Calculated properties

- AgAsGa$_{2}$Se$_{2}$ in No. 119: MACE-MPA-0 (machine-learned potential) volume 25.3 Å³ per atom
- ordered Ba$_{0.25}$Sr$_{0.25}$Ca$_{0.5}$Zr$_{0.5}$Ti$_{0.5}$O$_{3}$ in No. 160: r2SCAN meta-GGA volume 13.2 Å³ per atom
- ScHfZrZn3 in I4/mmm: r2SCAN meta-GGA volume 18.1 Å³ per atom
- CoFe$_{5}$MnPt in No. 38: r2SCAN meta-GGA volume 12.4 Å³ per atom
- MoPtTa$_{2}$ in No. 123: HSE06 hybrid DFT volume 16.6 Å³ per atom
- Co$_{6}$RuZn in No. 123: DFT (PBEsol) volume 10.9 Å³ per atom
- CsPbI3 in Cmcm: DFT (PBEsol) volume 44.3 Å³ per atom [experiment: CsPbI3 (Pnma): volume = 44.51 Å³/atom (295 K, diffraction)]
- Ag$_{6}$AuZn$_{2}$ in No. 12: PET-OMat-S (machine-learned potential) volume 17.2 Å³ per atom
- RhTa$_{3}$Zr$_{5}$ in No. 44: HSE06 hybrid DFT volume 19.9 Å³ per atom
- Ba$_{4}$S$_{5}$Sn in No. 87: DFT-LDA volume 29.4 Å³ per atom
- C$_{2}$N$_{3}$Ti$_{3}$Zr$_{2}$ in No. 12: DFT (PBEsol) volume 10.7 Å³ per atom
- LiF2H in R-3m: DFT (PBEsol) volume 8.4 Å³ per atom
- ordered Ba$_{0.5}$Sr$_{0.5}$NiPb$_{3}$ in No. 38: HSE06 hybrid DFT volume 27.6 Å³ per atom
- CaHMgP in No. 129: PET-OMat-S (machine-learned potential) volume 17.6 Å³ per atom
- CuZnGaSe3 in Cm: r2SCAN meta-GGA volume 22.2 Å³ per atom
- ordered Zn$_{0.5}$Cd$_{0.5}$As$_{2}$ in No. 22: SOGGA volume 22.3 Å³ per atom
- F$_{2}$Ra$_{2}$Te in No. 139: PET-MAD-S 1.6 (machine-learned potential) volume 31.1 Å³ per atom
- RuW$_{8}$ in No. 139: DFT (PBEsol) volume 15.5 Å³ per atom
- C$_{4}$Ge$_{2}$PbSi$_{3}$Sn$_{2}$ in No. 1: DFT (PBEsol) volume 16.7 Å³ per atom
- O$_{6}$Si$_{2}$Sn in No. 21: DFT (PBEsol) volume 16.3 Å³ per atom
- ordered In$_{0.5}$Al$_{0.5}$Po in No. 140: PET-MAD-S 1.6 (machine-learned potential) volume 34.4 Å³ per atom
- CdNa$_{2}$O$_{4}$Ti in No. 82: r2SCAN+D3(BJ)-ATM volume 14.8 Å³ per atom
- NbAl2W12 in I4/m: r2SCAN+SOC volume 15.9 Å³ per atom
- AuCoIn in No. 74: DFT (PBEsol) volume 17.9 Å³ per atom